Q: What does PET-OMAD-S (machine-learned potential) give for AsLiN₄NaP in I4̄, tetragonal?
A: The cell volume per atom is 11 Å³/atom.

Task: estimate the DFT (PBE) result for MnAl (manganese aluminum) in Pm3̄m, cubic (remark: not the ground state).
Answer: theoretical density 5.174 g/cc, average distance from each atom to its closest neighbor 2.575 Å, cell length a 2.974 Å and average distance from the Al site to its 8 nearest neighbors 2.575 Å
In the lab, it shows a = 2.98 Å (CsCl type). In the lab, MnAl (τ (L1_0), P4/mmm) shows a density of 5.2 g/cm³.

Task: estimate the MACE-MPA-0 (machine-learned potential) result for WMoO6 in P4mm (+1% biaxial strain in the (001) plane).
Answer: energy relative to the unstrained structure 3.327 meV per atom and avg. in-plane stress (+ = tension) 3.729 GPa

Task: estimate the DFT (PBE) result for ZnSiO₃ (zinc metasilicate) in R32, rhombohedral (+1% biaxial strain in the (0001) plane).
Answer: energy relative to the unstrained structure 2.531 meV per atom and avg. in-plane stress (+ = tension) 4.726 GPa

Task: estimate the PBE0@PBE result for a freestanding sheet of Al₂GaIn₃Se₄Te₂.
Answer: electron affinity 3.3 eV

Task: estimate the DFT (PBEsol) result for Hg₂Se₃Te₃Zn₄ in P3m1, trigonal (+6.75% shear strain between [11-20] and [0001]) (remark: without LO-TO splitting).
Answer: ω_max(Γ) 226 cm^-1

Task: estimate the DFT (PBEsol) result for LiNO₃ (lithium nitrate) in R3̄c, rhombohedral (+2.25% uniaxial strain along [11-20]) (remark: without LO-TO splitting).
Answer: ω_max(Γ) 1409 cm^-1
In experiments on unstrained LiNO3 (R-3c), the highest zone-centre phonon is 1385 cm⁻¹ (single crystal, polarized Raman spectroscopy).

Task: estimate the optB88-vdW result for La₃N₃O₄Ti₂ in Immm, orthorhombic.
Answer: calculated band gap E_g 1.0 eV

Task: estimate the DFT (r2SCAN) result for N₅Nb₃Ti₂ in P6̄m2, hexagonal (+1.6% biaxial strain in the (0001) plane).
Answer: DOS within ~0.2 eV of E_F 0.499 states/eV per atom, energy relative to the unstrained structure 11.28 meV per atom and avg. in-plane stress (+ = tension) 10.55 GPa

Q: What does DFT (PBE) give for Cd₃Pb₃S₂Se₄ in P4mm, tetragonal (-0.8% biaxial strain in the (110) plane)?
A: The cell volume per atom is 26 Å³/atom.

Task: estimate the DFT (LDA) result for Cr4MnFeB4 in P4/m (+1.5% uniaxial strain along [001]).
Answer: DOS within ~0.2 eV of E_F 0.873 states/eV per atom, spin polarization near E_F -2.59 % and largest single-site spin moment (m_max) 1.401 Bohr magnetons

Task: estimate the SevenNet-0 (machine-learned potential) result for Cd2SSe in P-6m2 (+1.2% biaxial strain in the (0001) plane).
Answer: cell volume per atom 23 Å³/atom